Computed values

## AgPd4 in R-3m, +1% strain applied along the [11-20] axis
PBEsol results
mean atomic volume: 15 Å³ per atom

## La6O12U in R-3, (0001) in-plane biaxial strain of +0.5%
PET-MAD-S 1.6+D3(BJ) (machine-learned potential) results
mean atomic volume: 16 Å³ per atom
experiment: unstrained La6O12U (R-3): volume 16.62 Å³/atom (diffraction)